Compound; Symmetry; Case; Functional; Remark; Result; measured
Li5Ni; P-62m; on the lattice of Li5Pd; DFT-PBEsol; -; electronic DOS in a window of about ±0.2 eV centered on the Fermi energy 0.392 states/eV per atom; -
GdCo3B2; P6/mmm; -; DFT-r2SCAN; -; "electronic DOS in a window of about ±0.4 eV centered on the Fermi energy 0.386 states/eV per atom; degree of spin polarisation around E_F -1.16 %; largest local magnetic moment (spin contribution) 7.005 Bohr magnetons"; -
diindium trioxide; Pbcn; +1.5% uniaxial strain along [010], other dimensions held; DFT-PBEsol; -; "strain-induced change in total energy 2.393 meV atom⁻¹; uniaxial stress (+ tensile, − compressive) 4.104 GPa"; -
YNiC2; Amm2; -; DFT-r2SCAN; -; "speed of sound (shear waves, polycrystal) 4.190 km s⁻¹; Debye temperature (elastic) 602.3 K"; YNiC2 (Cm): Debye temperature 582 K (calorimetric, relaxation calorimetry)
Cs2PdH6; Fm-3m; -; MACE-MPA-0 (machine-learned potential); -; "shear modulus (VRH average) 9.26 GPa; modulus of elasticity (Hill average) 24.15 GPa; C11 32.39 GPa; C12 14.70 GPa; C44 9.54 GPa; Poisson's ratio (Hill) 0.305"; -
GaAlSe2; P-6m2; -; vdW-DF2; -; m_e* 0.12 m_e; -
Lu5YO9; P31m; -; WC; doubtful: it includes the strain energy of another functional's geometry; E_form -3.8 eV atom⁻¹; -
NaK2P; Fm-3m; -; HSEsol; -; calculated energy gap 0.8 eV; -
Y6AlGaSe4; C2/m; -; DFT-PBEsol; -; mean atomic volume 24 Å^3/atom; -
Y2O; P6_3mc; -; DFT-HSE06; -; calculated energy gap 0.0 eV; -
Cd4MgHgSe5Te; Cm; -; r²SCAN+D3(BJ); -; mean atomic volume 29 Å^3/atom; -
ScZr2AgCu2Al3; Amm2; -; DFT-PBEsol; -; Debye temperature (elastic) 417.5 K; -
In3PtSn8; Pm-3m; -; DFT-r2SCAN; -; mean atomic volume 29 Å^3/atom; -
MgHf3As4; Pm-3m; -; MACE-MPA-0 (machine-learned potential); without LO-TO splitting; highest phonon wavenumber at q = 0 (without LO–TO splitting) 247 cm⁻¹; -
L12 titanium trialuminide; -; -; r²SCAN-L; -; "electronic DOS in a window of about ±0.2 eV centered on the Fermi energy 0.578 states/eV per atom; avg. Fermi velocity v_F 5.162 10⁵ m/s"; -
TlNbO4; P2/c; -; HSE12s+SOC; -; bulk elastic modulus 169 GPa; -
MgGaAlSe3Te; P1; -; DFT-r2SCAN; -; E_form -0.9 eV atom⁻¹; -
BaGe2P2; C2/m; -; DFT-HSE06; -; calculated energy gap 0.0 eV; -
TlCdSbCl6; P312; -; evGW0@PBEsol; -; calculated smallest valence-to-conduction band gap at the same k-point 4.822 eV; -
tetraarsenic triselenide; R-3m; at 4.5 GPa; MACE-MPA-0+D3(BJ) (machine-learned potential); -; frequency of the lowest Γ-point optical mode (negative values denote imaginary frequencies) 62.27 cm⁻¹; -
LiSi2P3; Imm2; +2.25% shear strain between [001] and [100]; DFT-r2SCAN; without LO-TO splitting; highest phonon wavenumber at q = 0 (without LO–TO splitting) 526 cm⁻¹; -
BaCaMo4O8; Amm2; -; DFT-r2SCAN; -; electronic DOS in a window of about ±0.4 eV centered on the Fermi energy 0.302 states/eV per atom; -
CdZrZnSn; Pmmm; -; PET-MAD-S 1.6 (machine-learned potential); -; frequency of the lowest Γ-point optical mode (negative values denote imaginary frequencies) 92.31 cm⁻¹; -
Na2LiTaS4; P-42m; -; DFT-PBEsol; -; "shear modulus (VRH average) 4.50 GPa; modulus of elasticity (Hill average) 11.69 GPa; C11 25.12 GPa; C12 2.34 GPa; C13 1.70 GPa"; -